Computed values

formula & symmetry & system & theory & remark & result & experimental value \\
\hline
Co$_7$Ge$_2$Si$_2$ & P3m1 & - & LDA & - & ΔH$_f$ -0.31 eV atom⁻¹ & - \\
RuIrCo & P3m1 & under uniaxial strain of +1% in the [11$\bar{2}$0] direction & AM05 & - & magnetic moment per atom 0.00 μB/atom & - \\
A15 Mo$_3$Ge & Pm$\bar{3}$n & lattice fixed to that of Mo$_3$Pt & r²SCAN & - & total DOS at the Fermi energy 0.424 states/eV per atom & - \\
ordered ScHf$_{2.5}$Zr$_{0.5}$N & Amm2 & (100) plane strained biaxially by -2.25% & PBEsol & - & a-axis length 9.658 angstrom; cell parameter along the b axis 3.094 angstrom; c 11.71 angstrom; density 10.46 g/cm^3; mean NN distance 2.343 angstrom; shortest Hf nearest-neighbour distance 2.139 angstrom & - \\
ordered Nb$_{0.75}$Ta$_{0.25}$O$_2$ & C222 & under an applied pressure of 4 GPa & LAK & doubtful: the average over energy may be far from the value at the Fermi level itself, and can even change the other way & DOS within ~0.4 eV of E$_F$ 0.159 states/eV per atom & - \\
B4P3N & P-43m & - & LDA & - & C44 221.4 GPa; Hill-averaged Poisson ratio 0.133; empirically estimated Vickers hardness 29.32 GPa; v$_L$ (polycrystal) 12.03 km/s; transverse elastic wave velocity in the polycrystal 7.824 km/s; Debye temperature from elastic wave velocities 1193 K & - \\
Zr$_2$TiN$_3$ & P2/m & - & PBE & - & DOS within ~0.4 eV of E$_F$ 0.402 states/eV per atom & - \\
Pd2Na & P63/mmc & - & PBE & - & ΔH$_f$ -0.15 eV atom⁻¹ & - \\
GaSb & F-43m & on the lattice of InSb & LDA & - & v$_L$ (polycrystal) 3.341 km/s; transverse elastic wave velocity in the polycrystal 2.290 km/s; Debye temperature from elastic wave velocities 229.2 K & unstrained GaSb (sphalerite, F-43m): Debye temperature 267 K (298 K) \\
ordered ZnS$_{0.5}$Se$_{0.5}$ & Ima2 & - & PBE & - & atomic volume 21.8 Å³ per atom & - \\
HfW$_3$C$_2$ & P6$_3$/mmc & - & PBEsol & without LO-TO splitting & highest-frequency Γ mode without LO–TO splitting 704 cm^-1 & - \\
MgCoSn$_4$ & I4/mcm & - & PBE & - & ΔH$_f$ -0.05 eV atom⁻¹ & - \\
ordered AlAs$_{0.5}$Sb$_{0.5}$ & R3m & (11$\bar{2}$0) plane strained biaxially by +1% & TPSS & - & ΔE vs. the undeformed cell 2.002 meV atom⁻¹; half-trace of the in-plane stress tensor (compression negative) 1.228 GPa & - \\
WTaS$_2$Se$_2$ & P3m1 & - & r²SCAN & - & DOS within ~0.4 eV of E$_F$ 0.329 states/eV per atom & - \\
WO$_3$ & Pm$\bar{3}$m & (110) plane strained biaxially by -1% & PBE & - & atomic volume 13.9 Å³ per atom & unstrained WO3 (P21/c): volume 13.22 Å³/atom (diffraction) \\
zinc-blende AlAs & F-43m & +1.6% biaxial strain in the (110) plane & PBE & - & atomic volume 24.1 Å³ per atom & unstrained AlAs (F-43m): volume 22.67 Å³/atom (diffraction) \\
LiYAgP2 & Pmmm & +1% uniaxial strain along [010] & vdW-DF-cx & - & DOS within ~0.2 eV of E$_F$ 0.433 states/eV per atom; ΔE vs. the undeformed cell 0.344 meV atom⁻¹; σ (uniaxial, tension positive) 1.053 GPa & - \\
GdCl$_3$ & P6$_3$/m & - & LDA & - & theoretical bandgap 2.00 eV & - \\
Na3Sb & Pmm2 & +0.8% uniaxial strain along [010] & r²SCAN & - & maximum first-shell bond length around sodium 3.744 angstrom; mean transverse strain ε$_{trans}$ -0.141 % & - \\
Ti$_4$TeO$_3$ & P$\bar{6}$m2 & - & PBE & - & theoretical bandgap 0.00 eV & - \\
Ga$_4$Al$_4$N$_7$P & Cm & (010) plane strained biaxially by -2.4% & PBEsol & - & a-axis length 21.24 angstrom; cell parameter along the b axis 3.283 angstrom; c 5.468 angstrom; density 4.646 g/cm^3; mean NN distance 1.906 angstrom; shortest Ga nearest-neighbour distance 1.935 angstrom & - \\
SrTaNO2 & Pmc21 & - & r2SCAN+SOC & - & bulk modulus B 166 GPa & - \\
ordered In$_{0.25}$Al$_{0.75}$As & Amm2 & - & LDA & - & theoretical lowest direct bandgap 0.995 eV & - \\
TaTiO4 & Cmmm & on the lattice of TaNbO4 & PBE & - & DOS within ~0.2 eV of E$_F$ 0.462 states/eV per atom; degree of spin polarisation around E$_F$ 36.89 %; maximum atom-resolved spin moment 0.382 Bohr magnetons & - \\